GGA-PBEsol gives alpha-NiS (P63/mmc) a computed band gap of 0.0 eV. As measured, it has a band gap of 0.15 eV (hexagonal NiAs-type, low-temperature phase, single crystal, optical reflectivity).
PBE0@PBE gives PbCdSe2 (No. 166) a computed band gap of 1.3 eV.
PBE0 gives α-MgH2 (P42/mnm) (+0.5% uniaxial strain along [110]) a computed band gap of 5.5 eV.
vdW-DF-C09 predicts that NaPF6 (No. 225) (+1.5% biaxial strain in the (001) plane) has a computed band gap of 7.0 eV.
HSE06@PBE gives CaAlSiH (P3m1) (on the lattice of SrAlSiH) a computed band gap of 0.9 eV.
PBE0 gives SiGe (No. 187) a computed band gap of 1.6 eV. When Si0.5Ge0.5 (alloy, amorphous) is measured, the optical gap is 1.43 eV (film, hydrogenated a-Si,Ge:H, about 50 at.% Ge, magnetron sputtered, Tauc plot).
r²SCAN gives ScAl2N3 (No. 156) a computed band gap of 3.4 eV.
PBE+D3(BJ) gives NaZnSb (P4/nmm) (at 2 GPa) a computed band gap of 0.0 eV.